Formula	Space group	System	measured	Functional	Remark	Result
GeSSe	P3m1	nanosheet, 1L	-	LDA	doubtful	ionization potential 6.25 eV
PdTe2	Pa-3	(001) facet, d_slab = 13.4 Å	-	PET-OMat-S (machine-learned potential)	-	surface formation energy 0.22 J m-2
hexagonal MoP	-	(11-20) facet, d_slab = 9.7 Å	-	PBE	-	average nearest-neighbour interatomic distance 2.429 angstrom; distance between the top and bottom atomic planes of the slab 8.399 angstrom; smallest interatomic separation 2.378 angstrom
Ni4GeSi	Pmn21	(010) facet, d_slab = 15.0 Å	-	r2SCAN	doubtful: it includes the strain energy of another functional's geometry	surface formation energy 2.04 J m-2
BiSb3Se2Te2S2	Cm	-	-	PBE+D3(BJ)	-	average volume per atom 28.1 Å³/atom
PtNiGe2	Pmc21	(010) surface, 11.9 Å film	-	PBEsol	-	electron work function 4.79 eV
SrCaHfSnO6	I-4	-	-	PBEsol	-	ρ 6.665 g/cm^3; average nearest-neighbour interatomic distance 2.145 angstrom; average distance between Sr and its 8 nearest neighbours 2.708 angstrom; average distance between Ca and its 8 nearest neighbours 2.633 angstrom
GaAlO3	R3c	neutral O vacancy, vs. pure elements, 40 atoms/cell	-	PBE+D3	doubtful: it includes the strain energy of another functional's geometry	defect formation enthalpy ΔH_f 5.34 eV
Sb2SeTe2	R3m	-	Sb2SeTe2 (alloy, R-3m): band gap 0.42 eV (98 K, FTIR)	HSE06@PBE	-	calculated minimum direct energy gap 0.238 eV
LiPd7	Fm-3m	neutral Li vacancy, Pd-rich case, periodic cell with 32 atoms	-	PET-OMAD-S (machine-learned potential)	-	defect formation enthalpy ΔH_f 1.20 eV
BP	-	(110) slab, ≈10 Å thick, P → As substitution at the outermost P sites	-	LAK	-	ionization potential 5.49 eV
TiCoNiSi6	P3m1	-	-	MACE-MPA-0 (machine-learned potential)	-	enthalpy of formation -0.38 eV/atom
Cd5Zn5S2Te8	P1	Mg-on-Zn substitution (site 1 of 5), site fraction 1/10	-	PBEsol	-	cell parameter a 4.349 angstrom; cell parameter along the b axis 7.563 angstrom; cell length c 17.98 angstrom; mean dopant-site bond length (CN = 4) 2.762 angstrom; relative change in volume per atom 0.918 %
B1 PbTe	-	-	band gap 0.29 eV (NaCl type, at L)	r2SCAN	-	calculated largest E_g near the Fermi energy 1.011 eV; calculated E_LUMO − E_HOMO 1.011 eV
InAlO3	Cc	(010) facet, d_slab = 12.3 Å	-	PBE	-	electron affinity 4.42 eV
SnGe2	P3m1	-	-	LDA	doubtful	mean density of states in a window of roughly ±0.4 eV centred on E_F 0.066 states/eV per atom
face-centered cubic Co	-	(111) facet, d_slab = 8.1 Å	Co (Fm-3m): mean surface energy 2.282 J/m² (high temperature, near melting point)	EAM (force field)	-	surface formation energy 2.31 J m-2
Ta2NbCN2	Amm2	-	-	PET-OMAD-S (machine-learned potential)	without LO-TO splitting	highest phonon wavenumber at q = 0 (without LO–TO splitting) 762 cm-1
Pb4HfZrSn2O12	Amm2	-	-	MACE-MPA-0 (machine-learned potential)	-	enthalpy of formation -2.09 eV/atom
SrInAl2Sb	P3m1	(11-20) facet, d_slab = 6.8 Å	-	PBEsol	doubtful	mean density of states in a window of roughly ±0.2 eV centred on E_F 0.481 states/eV per atom
phenacite-type Ge3N4	-	(0001) facet, d_slab = 4.6 Å	-	HSE06@PBE	-	electron affinity 5.46 eV
ScAlO3	C2/m	-	-	rigid-ion Morse (force field)	without LO-TO splitting	highest phonon wavenumber at q = 0 (without LO–TO splitting) 867 cm-1
Pt6GeSi2	P-6	-	-	SCAN	-	mean density of states in a window of roughly ±0.4 eV centred on E_F 0.215 states/eV per atom
R8 Si	R-3	substitutional Sb dopant (site 2 of 2), site fraction 1/32	-	LDA	doubtful: it includes the strain energy of another functional's geometry	substitution energy E_sub 0.88 eV